Q: What does PBEsol give for NiAg2CuIn2 (space group P3m1) (-4.5% biaxial strain in the (0001) plane)?
A: The near-Fermi-level density of states (DOS, window half-width ≈ 0.2 eV) is 0.303 states/eV per atom, the strain energy per atom is 47.83 meV per atom and the average in-plane normal stress (+ tensile, − compressive) is -10.30 GPa.

Task: estimate the MACE-MPA-0 (machine-learned potential) result for Al₅PBi₂Sb₂ (space group No. 119).
Answer: Voigt–Reuss–Hill shear modulus 21.81 GPa, E_Hill 57.96 GPa, single-crystal elastic constant C11 85.75 GPa, single-crystal elastic constant C12 32.76 GPa, single-crystal elastic constant C13 48.11 GPa and single-crystal elastic constant C33 78.63 GPa

Task: estimate the r2SCAN result for Li3MgCd4 (space group P-4m2).
Answer: volume per atom 18.9 Å^3/atom

Task: estimate the HSE03 result for HfZr2S3Se3 (space group Cm) (+1.6% biaxial strain in the (001) plane, other dimensions held).
Answer: calculated minimum direct band gap 1.492 eV

Task: estimate the PET-OMat-S (machine-learned potential) result for ReSTe (space group No. 216).
Answer: volume per atom 21.8 Å^3/atom
Experiment gives it a volume of 21.19 Å³/atom (diffraction).

Q: What does LDA give for Hf2ZrCr3N6 (space group P-62m)?
A: The volume per atom is 9.6 Å^3/atom.

Task: estimate the SevenNet-0 (machine-learned potential) result for Hf4BO3 (space group Pm-3m).
Answer: incompressibility 234 GPa

Q: What does HSE06 give for NaNbO₃ (space group No. 99)?
A: The calculated band-gap energy is 3.14 eV.
Experimentally, NaNbO3 (Pbcm) has a band gap of 3.4 eV (photoconductivity).

Task: estimate the r2SCAN result for PbPtO₃ (space group No. 63).
Answer: effective mass of electrons 0.97 m_e

Q: What does mBEEF give for FePd5Sb (space group P4/mmm)?
A: The near-Fermi-level density of states (DOS, window half-width ≈ 0.4 eV) is 0.387 states/eV per atom and the maximum atom-resolved spin moment is 3.595 μ_B.

Q: What does PBE0 give for kesterite Cu₂ZnSnSe₄ (space group No. 82)?
A: The calculated minimum direct band gap is 1.401 eV.
Experiment gives it a band gap of 1.0 eV (tetragonal).

Task: estimate the G0W0+BSE result for Mg₂Ti₂Ir₂InAl (space group No. 115) ((001) in-plane biaxial strain of +0.5%).
Answer: median photon energy hν for optical transitions 2.645 eV

Task: estimate the r2SCAN result for SrRuCoO₆ (space group No. 162).
Answer: net magnetization 0.48 μB per atom

Q: What does TM give for Mn₃Pt (space group No. 223) (remark: doubtful)?
A: The E_form is 0.05 eV/atom.

Task: estimate the DD-r2SCANH result for C₁₄H₁₄Cl₂HgN₂O (space group No. 2).
Answer: calculated minimum direct band gap 4.362 eV

Task: estimate the r2SCAN result for Na₅NpO₆ (space group No. 12) ((100) in-plane biaxial strain of +0.75%).
Answer: strain energy per atom 0.572 meV per atom and average in-plane normal stress (+ tensile, − compressive) 0.944 GPa

Task: estimate the rev-vdW-DF2 result for ScPS₄ (space group No. 2).
Answer: directional harmonic mean hole mass ⟨1/mh*⟩⁻¹ 1.196 m_e

Task: estimate the GLLB-SC result for PdSiSe3 (space group C2/m).
Answer: directional harmonic mean hole mass ⟨1/mh*⟩⁻¹ 1.189 m_e

Q: What does PBEsol give for Cd6S2SeTe3 (space group Cm) (-2% biaxial strain in the (001) plane)?
A: The volume per atom is 29.4 Å^3/atom.

Task: estimate the r2SCAN result for Pb3ZnSe2Te2 (space group R-3m).
Answer: volume per atom 29.1 Å^3/atom

Q: What does PBEsol give for BiVF₆ (space group No. 148)?
A: The E_form is -2.60 eV/atom.

Task: estimate the r2SCAN result for RuAl₂ (space group No. 139) (uniaxial strain ε = +1% along [110]).
Answer: volume per atom 13.8 Å^3/atom

Task: estimate the HSE06 result for Fe3Pt4In (space group Pmmm).
Answer: net magnetization 1.36 μB per atom

Task: estimate the BEEF-vdW result for Zr₆MoCu (space group No. 47).
Answer: near-Fermi-level density of states (DOS, window half-width ≈ 0.2 eV) 1.114 states/eV per atom

Task: estimate the rev-vdW-DF2 result for Ga₂ScB₃N₆ (space group No. 189) (in the unit cell of Ga₂AlB₃N₆) (remark: doubtful).
Answer: effective mass of electrons 0.67 m_e

Q: What does r2SCAN give for Y3Sc2SiTe5 (space group C2/m)?
A: The near-Fermi-level density of states (DOS, window half-width ≈ 0.4 eV) is 0.302 states/eV per atom.

Q: What does r2SCAN give for YAu₂Zn₅ (space group No. 71) ((001) in-plane biaxial strain of -1.5%)?
A: The near-Fermi-level density of states (DOS, window half-width ≈ 0.2 eV) is 0.331 states/eV per atom, the strain energy per atom is 3.024 meV per atom and the average in-plane normal stress (+ tensile, − compressive) is -1.768 GPa.

Task: estimate the PBEsol result for Ti₈Fe₆IrPt (space group No. 139) ((110) in-plane biaxial strain of -2%).
Answer: volume per atom 12.8 Å^3/atom

Task: estimate the r2SCAN result for Fr₂PtF₆ (space group No. 225) (in the unit cell of Fr₂NiF₆).
Answer: E_onset (α = 10 μm⁻¹) 5.459 eV, R(589 nm) 6.249 %, optical constant n at 589 nm 1.667, k at 589 nm 0.000, optical constant n at 193 nm 2.373 and k at 193 nm 0.009

Q: What does PET-OMat-S (machine-learned potential) give for Nb₅Mn₃ (space group No. 123)?
A: The incompressibility is 189 GPa.

Task: estimate the PBEsol result for SrNbB4 (space group P6/mmm).
Answer: single-crystal elastic constant C33 355.6 GPa, single-crystal elastic constant C44 152.6 GPa, Poisson's ratio νH in the Hill approximation 0.139, vL (polycrystal) 8.547 km/s, polycrystalline shear wave velocity 5.533 km/s and Debye temperature (elastic) 813.4 K

Q: What does HSE06 give for ZrAgZn2 (space group Fm-3m) (remark: doubtful: it includes the strain energy of another functional's geometry)?
A: The E_form is -0.16 eV/atom.